| crystal | space group | system | functional | remark | result | experiment |
|---|---|---|---|---|---|---|
| GeHfO3 | P21/m | - | PET-OMAD-S (machine-learned potential) | - | lowest optical-branch frequency at the BZ center (negative for an imaginary mode) 71.23 cm-1 | - |
| CdMgS₂ | I4₁/amd, No. 141 | - | DD-r²SCANH | - | calculated Eg 2.2 eV | - |
| Al₄Pd₅Zn | P4/mmm, No. 123 | lattice fixed to that of MgPd₅Al₄ | HISS | - | N(E) within ~0.2 eV of EF 0.261 states/eV per atom | - |
| MgK₂BrClI₂ | Immm, No. 71 | - | RS-DDH | - | calculated Eg 5.8 eV | - |
| LiO₂Cl | Cmcm, No. 63 | - | DFT (r2SCAN) | - | average volume per atom 14 Å³ per atom | LiO2Cl (P42/ncm): volume = 14.35 Å³/atom (293 K, diffraction) |
| Zn₂HgS₂Se | Imm2, No. 44 | - | hybrid DFT (HSE06) | - | calculated Eg 1.6 eV | - |
| WSi | P4/nmm, No. 129 | +1% [100] uniaxial strain | DFT (r2SCAN) | - | c 5.565 Å; crystal density 12.53 g cm⁻³; average nearest-neighbor distance 2.572 Å; minimum first-shell coordination distance d_min of Si 2.572 Å; longest center-to-vertex distance in the Si coordination polyhedron 3.199 Å; average transverse strain -0.295 % | - |
| Ni₂LiP₂ | I4/mmm, No. 139 | - | DFT (PBEsol) | - | a 3.728 Å; c 9.092 Å; crystal density 4.895 g cm⁻³; average nearest-neighbor distance 2.318 Å | a = 3.764, c = 9.202 Å (diffraction) |
| Cd₃STe₂ | Imm2, No. 44 | - | DFT (PBEsol) | without LO-TO splitting | highest-frequency Γ mode without LO–TO splitting 264 cm-1 | - |
| tungsten digermanide | I4/mmm, No. 139 | +1% [110] uniaxial strain | DFT (r2SCAN) | - | N(E) within ~0.2 eV of EF 0.203 states/eV per atom; avg. Fermi velocity vF 4.566 10⁵ m/s; E_strain 1.775 meV/atom; tension-positive uniaxial stress 3.814 GPa | - |
| NiCoTe₄ | P2/m, No. 10 | - | r²SCAN+rVV10 | - | a 5.417 Å; lattice constant b 3.809 Å; c 6.609 Å; crystal density 7.648 g cm⁻³; average nearest-neighbor distance 2.535 Å; average distance from Co to its 6 nearest neighbors 2.538 Å | - |
| Y2CuAgSe4 | Cm | - | DFT (PBEsol) | - | calculated Eg 1.1 eV | - |